Formula	Symmetry	System	experimental value	Method	Remark	Result
chalcopyrite CdGeAs2	-	-	C44 = 42.1 GPa (tetragonal, single crystal, 298 K), Poisson's ratio = 0.315, longitudinal speed of sound = 3.78 km/s, Debye temperature = 241 K (chalcopyrite, calorimetric, 0 K value, low-temperature specific heat)	r2SCAN	-	elastic stiffness constant C44 41.83 GPa; νH 0.285; longitudinal sound speed in the polycrystalline material 4.320 km/s; vt (polycrystal) 2.370 km/s; Debye temperature derived from elastic moduli 267.9 K
tetragonal IrV	-	Sn-on-Ir substitution, site fraction 1/16	-	r2SCAN	-	energy of substitution 0.9 eV
ordered Hf0.5Ti0.5S2	C2/m, #12	two-dimensional structure, number of layers: 1	-	LDA	-	E_vac − E_VBM 6.2 eV
GaPtSi	P4/nmm, #129	(100) surface plane, film 10.2 angstroms in thickness	-	HISS	doubtful	DOS within ~0.2 eV of EF 0.328 states/eV per atom